{"formula": "InGaPAs", "sg": "R3m", "case": "+1% biaxial strain in the (0001) plane, other dimensions held", "xc": "r²SCAN+D3(BJ)", "strain energy Es [meV atom⁻¹]": 2.226, "mean in-plane stress (negative in compression) [GPa]": 1.628}
{"formula": "InCuO", "sg": "P2/c", "xc": "DFT-PBEsol", "V/N [Å3/atom]": 16.9}
{"formula": "monoclinic AgCuCr2Se4", "sg": "#8", "case": "+1% biaxial strain in the (001) plane", "xc": "MACE-MPA-0 (machine-learned potential)", "V/N [Å3/atom]": 21.0}
{"formula": "Al3InSb2As2", "sg": "Pmm2", "xc": "DFT-PBE", "calculated electronic band gap [eV]": 0.45}
{"formula": "rhombohedral BiSbSe3", "sg": "#160", "case": "-1.5% uniaxial strain along [11-20], other dimensions held", "xc": "PBE+D3(BJ)", "mean nearest-neighbor separation [Å]": 2.852, "shortest Se–X distance (X in the first shell) [Å]": 2.795, "maximum first-shell bond length around selenium [Å]": 3.055}
{"formula": "Zn2SnS2Se", "sg": "Imm2", "xc": "DFT (LDA)", "D(E) averaged from about 0.2 eV below to about 0.2 eV above EF [states/eV per atom]": 0.210}
{"formula": "tetragonal Mn2NiAu", "sg": "#123", "xc": "DFT-PBE", "net magnetization [Bohr magnetons per atom]": 2.12}
{"formula": "ScTaPb2", "sg": "Amm2", "xc": "DFT-PBEsol", "calculated electronic band gap [eV]": 0.00}
{"formula": "orthorhombic ordered In0.5Ga0.5O", "sg": "#33", "xc": "MACE-MPA-0 (machine-learned potential)", "remark": "doubtful: it includes the strain energy of another functional's geometry", "E_f [eV per atom]": -1.46}
{"formula": "CaYbMg4Bi4", "sg": "C2/m", "xc": "DFT-PBEsol", "V/N [Å3/atom]": 29.1}
{"formula": "trigonal TiS2", "sg": "#164", "case": "+3% biaxial strain in the (0001) plane, other dimensions held", "xc": "DFT-PBEsol", "calculated electronic band gap [eV]": 0.00, "lab value": "TiS2 (P-3m1): band gap 0.3 eV (give or take 0.1, an indirect gap, at an unstated temperature, by angle-resolved photoemission, on a nearly stoichiometric sample)"}
{"formula": "BiSbTe3", "sg": "C2/m", "xc": "PBE+D3(BJ)", "remark": "doubtful: the gap is so narrow that the bands may be crossed or inverted", "calculated electronic band gap [eV]": 0.06}
{"formula": "monoclinic SnCl4", "sg": "#13", "xc": "r²SCAN+rVV10", "calculated electronic band gap [eV]": 2.73}
{"formula": "tetragonal TiYAl2O6", "sg": "#123", "xc": "DFT-PBEsol", "D_calc [g/cm^3]": 4.956, "mean nearest-neighbor separation [Å]": 1.957, "a [Å]": 3.643, "c-axis lattice parameter [Å]": 7.241, "mean distance d_avg of the 12 nearest atoms from the Ti site [Å]": 2.551}
{"formula": "EuMg2Sb2", "sg": "P-3m1", "case": "at 6 GPa", "xc": "DFT-PBE", "V/N [Å3/atom]": 26.3, "lab value": "EuMg2Sb2 (P-3m1) at ambient pressure: volume 29.49 Å³/atom (diffraction)"}
{"formula": "Cs2Zn3N2Te", "sg": "P6/mmm", "xc": "DFT-PBEsol", "calculated lowest direct bandgap [eV]": 0.754}
{"formula": "monoclinic ordered ZnS0.75Te0.25", "sg": "#8", "xc": "PBE+D3(BJ)", "V/N [Å3/atom]": 21.6}
{"formula": "Pb2BiTaO6", "sg": "Amm2", "case": "-3% biaxial strain in the (100) plane", "xc": "DFT-PBEsol", "strain energy Es [meV atom⁻¹]": 10.34, "mean in-plane stress (negative in compression) [GPa]": -3.257}
{"formula": "orthorhombic ordered Cu3Sn0.5Ge0.5", "sg": "#25", "xc": "DFT-PBEsol", "E_f [eV per atom]": -0.02}
{"formula": "tetragonal Ta2NbWCo12", "sg": "#139", "case": "+1.6% biaxial strain in the (001) plane", "xc": "rev-vdW-DF2", "calculated electronic band gap [eV]": 0.00}
{"formula": "WAsBr", "case": "sheet, -1% biaxial strain in its plane", "xc": "DFT-PBEsol", "mean nearest-neighbor separation [Å]": 2.581, "thickness between the outermost atoms [Å]": 3.963, "shortest W–X distance (X in the first shell) [Å]": 2.564, "maximum first-shell bond length around tungsten [Å]": 3.066}
{"formula": "austenite (Fe)", "xc": "PET-OMat-S (machine-learned potential)", "incompressibility [GPa]": 110, "lab value": "bulk modulus 127 GPa (fcc, zero-pressure value from linear pressure fit, synchrotron X-ray diffraction)"}
{"formula": "zinc-blende AlP", "xc": "DFT-PBEsol", "V/N [Å3/atom]": 20.4}
{"formula": "rhombohedral CsNiP3O9", "sg": "#146", "xc": "revTPSS", "remark": "doubtful: it includes the strain energy of another functional's geometry", "E_f [eV per atom]": -1.99}